DFT results

[HSE06@PBE] Ga2Al2N3P [Pm]: calculated energy band gap = 1.23 eV
[DFT-LDA] ordered GaSe0.5S0.5 [R3m]: calculated energy band gap = 0.87 eV
[PBEsol+D3(BJ)] ordered In0.5Ga0.5Te, 2D sheet: calculated energy band gap = 1.43 eV
[HSE06@PBE] β-silicon nitride [P63/m], [0001] axis strained by +1.6%, remaining dimensions unchanged: calculated energy band gap = 5.38 eV [lab value: unstrained Si3N4 (amorphous): band gap 5.0 eV (stoichiometric)]
[GGA-PBE] ordered GaAs0.6Sb0.4 [Cm], ε_biax = -1.2% in the (001) plane: calculated energy band gap = 0.21 eV [lab value: GaAs0.6Sb0.4 (alloy, F-43m): band gap 0.95 eV (298 K, E0 transition; flash-evaporated films and bulk samples, optical measurement)]
[r²SCAN] spinel Sn3N4 [Fd-3m]: calculated energy band gap = 0.94 eV [lab value: band gap 1.55 eV (γ, spinel)]
[GW (G₀W₀@PBE)] CaBe2As2 [P-3m1]: calculated energy band gap = 1.39 eV
[GGA-PBE] Pb3ZrTi2O9 [P4mm], +3% biaxial strain in the (001) plane, other dimensions held: calculated energy band gap = 1.64 eV
[GW (G₀W₀@PBE)] AlB5N6 [P-62m], +3% [1-100] uniaxial strain: calculated energy band gap = 5.28 eV
[GGA-PBEsol] VNbO4 [I-4m2], +1% biaxial strain in the (001) plane, other dimensions held: calculated energy band gap = 0.00 eV
[revPBE] t-hafnia, ε_biax = -2% in the (110) plane: calculated energy band gap = 4.74 eV [lab value: HfO2 (phase not stated): band gap 5.6 eV (approximate, gate dielectric)]
[HSE06@PBE] Ba2YTaF12 (barium yttrium tantalum fluoride) [C222], [010] axis strained by +2%, remaining dimensions unchanged: calculated energy band gap = 7.34 eV
[PBE0@PBE] HfSnO4 (hafnium tin oxide) [I-4]: calculated energy band gap = 6.22 eV
[GW (G₀W₀@PBE)] ordered Hg0.5Mg0.5S [P3m1], +1% [0001] uniaxial strain: calculated energy band gap = 1.39 eV
[r²SCAN] cadmium thiogallate (CdGa2S4) [Fd-3m], -1.2% [001] uniaxial strain: calculated energy band gap = 1.87 eV [lab value: unstrained CdGa2S4 (I-4): band gap 3.58 eV (300 K)]
[HSE] CSiO4 [F-43m]: calculated energy band gap = 7.56 eV